DFT results

TiPt3Al5 in Imm2, +2% uniaxial strain along [100]; DFT-r2SCAN; mean atomic volume 17.6 Å³/atom
Ir2CoMn13 in P4/mmm; HSE03 (remark: doubtful: it relaxed to a cell whose proportions differ from the given one's by over 8%); mean atomic volume 16.1 Å³/atom
Cd2Li2RbCsTe4 in C222; MACE-MPA-0 (machine-learned potential); mean atomic volume 35.1 Å³/atom
cubic Laves phase Ni2Sc; r2SCAN+rVV10; mean atomic volume 13.3 Å³/atom [experiment: volume 13.72 Å³/atom (diffraction)]
GaB4P5 in R3m, -0.5% biaxial strain parallel to (0001); PET-OMat-S (machine-learned potential); mean atomic volume 13.2 Å³/atom
C12H12Br4CuN2 in P-1; r2SCAN+D3(BJ); mean atomic volume 12.1 Å³/atom [experiment: volume 12.62 Å³/atom (120 K, diffraction)]
MgCdSeTe in Pmn21; PET-OMat-S (machine-learned potential); mean atomic volume 31.5 Å³/atom
Al3AgHg4 in P4/mmm; vdW-DF3-opt1; mean atomic volume 20.0 Å³/atom
CaLiP in P63/mmc; DFT-r2SCAN; mean atomic volume 19.3 Å³/atom
Sc2MnAlO6 in R3; SevenNet-l3i5 (machine-learned potential); mean atomic volume 10.7 Å³/atom
Au3CuNi8 in P-6m2; DFT-r2SCAN; mean atomic volume 12.8 Å³/atom
Hg3Zn2SeTe4 in Immm; DFT-r2SCAN; mean atomic volume 25.5 Å³/atom
GaIn3BSb5 in R3m, ε_[0001] = -1%, uniaxial; DFT-PBEsol; mean atomic volume 29.8 Å³/atom
Hf2LiCl6 in P-31m, under an applied pressure of 1.5 GPa; PET-OMat-S (machine-learned potential); mean atomic volume 21.1 Å³/atom
GaFe8P4 in I4/m; MACE-MPA-0 (machine-learned potential); mean atomic volume 11.8 Å³/atom
L12 Pd3Ti, -2.4% biaxial strain parallel to (111); optB88-vdW; mean atomic volume 14.7 Å³/atom [experiment: unstrained Pd3Ti (Pm-3m): volume 13.94 Å³/atom (diffraction)]